| Compound | Space group | System | Method | Volume [Å3/atom] | observed |
|---|---|---|---|---|---|
| copper gold oxide (CuAuO₂) | No. 166 | P = 6 GPa | MS2 | 11.2 | - |
| Ge₅Si₃ | No. 160 | - | LAK | 22.6 | - |
| intermetallic Gd₂NiGa₁₀ | No. 139 | - | PBE+U | 18.9 | - |
| CoFe | P-6m2 | -1% biaxial strain in the (0001) plane | DFT-PBE | 11.2 | unstrained CoFe (Pm-3m): volume = 11.66 Å³/atom (diffraction) |
| SnSiO4 | C2 | - | SevenNet-l3i5 (machine-learned potential) | 19.2 | - |
| gallium antimonide | - | - | DFT-PBE | 30.0 | - |
| TaVCN | No. 157 | - | PET-OMat-S (machine-learned potential) | 10.1 | - |
| titanium arsenide | No. 225 | (001) biaxial strain, ε = -1.5% | DFT-PBE | 17.0 | - |
| cesium bismuth vanadium chloride (Cs₄BiVCl₁₂) | No. 164 | - | DFT-PBE | 34.6 | - |
| Hf6Co7Ga16 | Fm-3m | - | DFT-PBE | 15.0 | - |
| cinnabar-type mercury telluride | - | - | DFT (LDA) | 28.5 | HgTe (F-43m): volume = 33.70 Å³/atom (diffraction) |
| Li3Fe3NbO8 | R-3m | -1.5% uniaxial strain along [0001] | PET-OMat-S (machine-learned potential) | 10.5 | - |
| tungsten aluminum boride (WAlB₃) | No. 8 | - | SevenNet-0 (machine-learned potential) | 10.3 | - |
| vanadium molybdenum nitride (VMoN₂) | No. 123 | - | AM05 | 9.3 | - |
| calcium phosphide (Ca₂P) | No. 166 | (0001) biaxial strain, ε = -0.5% | DFT (LDA) | 32.3 | - |
| cubic SrTiO3 | Pm-3m | -1% uniaxial strain along [110] | rigid-ion Morse (force field) | 12.0 | unstrained SrTiO3 (Pm-3m): volume = 11.91 Å³/atom (diffraction) |